First-principles data

TlGaSeTe, 2D slab, bilayer, one layer rotated by 180°, Te directly above Se by PBE+D3(BJ) => interlayer binding energy Eb of the two sheets 0.199 J/m2
Cs2LiBi (space group Cmcm, orthorhombic) by PBE => ΔHf -0.43 eV atom⁻¹
Bi2Te3 (bismuth telluride), 2D slab, 2L, θ = 180°, Te atop Te by HSEsol => calculated band gap Eg 1.17 eV
NbNi3 (space group Pmmn, orthorhombic) by PBE => ΔHf -0.32 eV atom⁻¹ [experiment: formation enthalpy = -0.33 eV per atom (give or take 0.049, by calorimetry)]
Mn2Cd2AsPI2 (space group P3m1, trigonal), 1/1 SL by PBEsol => DOS within ~0.4 eV of EF 0.403 states/eV per atom, spin polarization ratio near the Fermi energy -8.63 %, largest single-site spin moment (m_max) 4.122 μ_B
PdPtAu2 (space group P-6m2), 1 + 1 superlattice by PET-OMat-S (machine-learned potential) => Voigt–Reuss–Hill shear modulus 36.09 GPa, E_Hill 101.0 GPa, stiffness matrix element C11 234.7 GPa, stiffness matrix element C12 149.9 GPa, stiffness matrix element C13 123.0 GPa, stiffness matrix element C33 237.6 GPa
TiNbCu2Al4 (space group P-4m2, tetragonal) by PBE => volume 15.2 Å³ per atom
Bi2S3 (bismuth sulfide), 2D slab, 2L, θ = 180°, S atop S by HSE06+D3(BJ) => calculated band gap Eg 1.56 eV
FeNiB2 (space group Pmc21, orthorhombic), 1/1 SL by r2SCAN => calculated band gap Eg 0.00 eV
PtSSe, sheet, two layers, parallel, Se over Se by PBE+D3(BJ) => cell length a 3.643 Å, average nearest-neighbour interatomic distance 2.445 Å, vertical height h between the lowest and highest atoms 7.415 Å, center-to-center interlayer distance 4.868 Å
Mn2Fe2Pt2CoNi (space group Pm, monoclinic), 1/1 SL by PBEsol => spin polarization ratio near the Fermi energy -0.69 %, largest single-site spin moment (m_max) 2.859 μ_B
WSe2 (tungsten diselenide), 2D slab, parallel-stacked bilayer, Se on top of Se by PET-MAD-S 1.6+D3(BJ) (machine-learned potential) => interlayer binding energy Eb of the two sheets 0.309 J/m2
Mn6AgZnC2 (space group P4/mmm, tetragonal) by PET-OMat-S (machine-learned potential) => stiffness matrix element C44 59.50 GPa, frequency of the highest optical mode at Γ in the computed cell 658.3 1/cm
Sb2Se2Te, sheet by PBE+D3(BJ) (remark: doubtful) => conduction band minimum below the vacuum level 4.16 eV
PbI2 (lead iodide), 2D slab, bilayer, 180° twist, I above subsurface I by MACE-MPA-0+D3(BJ) (machine-learned potential) => interlayer binding energy Eb of the two sheets 0.184 J/m2
Be4IBr6Cl (space group Pm, monoclinic), 2/2 SL by rev-vdW-DF2 => volume 26.7 Å³ per atom
B4N2AsP (space group R3m, rhombohedral), 2/2 SL by PET-OMat-S (machine-learned potential) => ΔHf -0.08 eV atom⁻¹
Pb2HfTiN4 (space group Pmc21, orthorhombic), 2/2 SL by PBEsol => conduction-band effective mass 0.49 m0
YAl2SiGe (space group P3m1, trigonal), 1/1 SL by SCAN => DOS within ~0.4 eV of EF 0.280 states/eV per atom
GeSb2Te4 (GST124), 2D slab by TPSS (remark: doubtful: it includes the strain energy of another functional's geometry) => ΔHf -0.11 eV atom⁻¹
BaAgBi (space group P63/mmc) by PBE+rVV10L => calculated band gap Eg 0.00 eV
TiMoSi2 (space group P-6m2, hexagonal) by PET-OMAD-S (machine-learned potential) => Voigt–Reuss–Hill shear modulus 66.37 GPa, E_Hill 174.7 GPa, stiffness matrix element C11 180.7 GPa, stiffness matrix element C12 115.9 GPa, stiffness matrix element C13 159.3 GPa, stiffness matrix element C33 288.2 GPa
SnS2 (tin disulfide), 2D slab by LDA => ionization potential 6.92 eV
NbVW2Ge4Si4 (space group Pmmm, orthorhombic), 1/1 SL by PBE => DOS within ~0.4 eV of EF 0.320 states/eV per atom
Sr2SeSO6 (space group Pm, monoclinic), 1/1 SL by PBEsol => mean S–neighbor distance (3 nearest neighbors) 1.544 Å, mean Se–neighbor distance (3 nearest neighbors) 1.712 Å
Ir (iridium) by PBEsol => D_calc 22.66 g/cm^3, average nearest-neighbour interatomic distance 2.711 Å, cell length a 3.833 Å, mean Ir–neighbor distance (12 nearest neighbors) 2.711 Å [experiment: density = 22.4 g/cm³ (298 K, rounded value), a = 3.839 Å (293 K)]
SrSeO3 (space group P21/m) by PBEsol => hole effective mass (harmonic mean over directions) 1.857 m0
K2ClI (space group C2/m, monoclinic) by LDA => mean Cl–neighbor distance (6 nearest neighbors) 3.118 Å
InGaO2, 2D slab, bilayer, 180° twist, O above a hollow site by PBE (remark: doubtful) => ionization potential 7.36 eV
ZnAl2S4 (zinc thioaluminate), 2D slab by vdW-DF-cx (remark: doubtful: it includes the strain energy of another functional's geometry) => ΔHf -1.00 eV atom⁻¹
Pt2SeSTe2 (space group P3m1, trigonal), 2/2 SL by LDA (remark: doubtful: it includes the strain energy of another functional's geometry) => ΔHf -0.43 eV atom⁻¹
Zn2GeSe2S2 (space group P-42m, tetragonal), 2/2 SL by LDA (remark: doubtful) => conduction-band effective mass 0.30 m0